{"formula": "gray selenium (Se)", "xc": "PBE+D3(BJ)", "remark": "without LO-TO splitting", "highest zone-center phonon [cm-1]": 202, "measured": "highest zone-centre phonon 29.5 meV (trigonal, A1 mode, Raman)"}
{"formula": "AlIn₅P₆", "sg": "Cm", "xc": "MACE-MPA-0 (machine-learned potential)", "remark": "without LO-TO splitting", "highest zone-center phonon [cm-1]": 388}
{"formula": "Al₄PAs₂Sb", "sg": "Amm2", "xc": "PET-OMat-S (machine-learned potential)", "remark": "without LO-TO splitting", "highest zone-center phonon [cm-1]": 380}
{"formula": "ZnSiN₂", "sg": "R3m", "case": "+1.6% biaxial strain in the (0001) plane, other dimensions held", "xc": "PET-MAD-S 1.6+D3(BJ) (machine-learned potential)", "remark": "without LO-TO splitting", "highest zone-center phonon [cm-1]": 1005}
{"formula": "PbAgAs", "sg": "P4₂/mmc", "case": "at 1.5 GPa", "xc": "SevenNet-l3i5 (machine-learned potential)", "remark": "without LO-TO splitting", "highest zone-center phonon [cm-1]": 244}
{"formula": "AlCl3", "sg": "C2/m", "xc": "PBE+D3(BJ)", "remark": "without LO-TO splitting", "highest zone-center phonon [cm-1]": 441}
{"formula": "HgPbSeTe", "sg": "P3m1", "xc": "MACE-MPA-0 (machine-learned potential)", "remark": "without LO-TO splitting", "highest zone-center phonon [cm-1]": 118}
{"formula": "SnZr₂HfO₈", "sg": "Pmm2", "xc": "PET-OMat-S (machine-learned potential)", "remark": "without LO-TO splitting", "highest zone-center phonon [cm-1]": 653}
{"formula": "Ru4Ge3C", "sg": "R3", "case": "+0.5% uniaxial strain along [0001]", "xc": "PET-OMat-S (machine-learned potential)", "remark": "without LO-TO splitting", "highest zone-center phonon [cm-1]": 555}
{"formula": "AlInO₃", "sg": "R3c", "xc": "SevenNet-l3i5 (machine-learned potential)", "remark": "without LO-TO splitting", "highest zone-center phonon [cm-1]": 669}
{"formula": "SbInSe₂Te", "case": "two-dimensional (2D) nanosheet, +1% biaxial strain in its plane", "xc": "PBE+D3", "remark": "without LO-TO splitting", "highest zone-center phonon [cm-1]": 186}
{"formula": "wurtzite GaN", "sg": "P63mc", "case": "+3% biaxial strain in the (11-20) plane, other dimensions held", "xc": "PET-MAD-S 1.6 (machine-learned potential)", "remark": "without LO-TO splitting", "highest zone-center phonon [cm-1]": 621, "measured": "unstrained GaN (P63mc): highest zone-centre phonon 692 cm⁻¹ (300 K, inelastic x-ray scattering)"}
{"formula": "CuLiS", "sg": "F4̄3m", "case": "at 8 GPa", "xc": "DFT-PBEsol", "remark": "without LO-TO splitting", "highest zone-center phonon [cm-1]": 447}
{"formula": "ordered InAs₀.₅Sb₀.₅", "sg": "Pmn2₁", "xc": "PET-OMat-S (machine-learned potential)", "remark": "without LO-TO splitting", "highest zone-center phonon [cm-1]": 198}
{"formula": "B1 InN", "xc": "optB88-vdW", "remark": "without LO-TO splitting", "highest zone-center phonon [cm-1]": 242, "measured": "InN (F-43m): highest zone-centre phonon 457 cm⁻¹ (film, Raman scattering)"}
{"formula": "NbTaNa₂O₆", "sg": "R3", "xc": "MACE-MPA-0 (machine-learned potential)", "remark": "without LO-TO splitting", "highest zone-center phonon [cm-1]": 906}